Calculated properties

GGA-PBEsol gives Li2HgI4 [P-42m, no. 111] a calculated band-gap energy of 1.52 eV. mBEEF predicts that Ru2CuAl3 [Cmmm, no. 65] has a calculated band-gap energy of 0.00 eV. evGW0@PBEsol predicts that POFCl2 [P2_1/c, no. 14] (at 2 GPa) has a calculated band-gap energy of 9.05 eV. LDA gives GeAsSe [Pnna, no. 52] a calculated band-gap energy of 1.46 eV. HSE predicts that YCuSi [Cmcm, no. 63] has a calculated band-gap energy of 0.00 eV. HSE predicts that Y2AgGa [P4/mmm] has a calculated band-gap energy of 0.00 eV. rVV10 gives TiSeTe [P6_3mc, no. 186] a calculated band-gap energy of 0.00 eV. GGA-PBEsol gives Al3P2As [I-4m2] (+2% biaxial strain in the (001) plane) a calculated band-gap energy of 1.19 eV. HSE06+D3 gives ZrS3 [P21/m] (-1% uniaxial strain along [100]) a calculated band-gap energy of 1.97 eV. As measured, unstrained ZrS3 (ZrSe3 type, P21/m) has an optical gap of 2.08 eV (single crystal, indirect exciton gap, E perpendicular to b, optical absorption). evGW@r²SCAN gives β-cristobalite SiO2 [I-42d, no. 122] (+4.5% biaxial strain in the (110) plane) a calculated band-gap energy of 9.69 eV. When unstrained SiO2 (phase not stated) is measured, the band gap is 9.0 eV (300 K). M11 gives pyrite-type MgO2 (-2% biaxial strain in the (001) plane) a calculated band-gap energy of 12.25 eV. Experiment gives MgO2 (Pa-3) an optical gap of 4.41 eV (nanostructure, UV-Vis absorption). HSE predicts that La2Rh4NiPdB2 [I4/mmm, no. 139] (-3% uniaxial strain along [001]) has a calculated band-gap energy of 0.00 eV.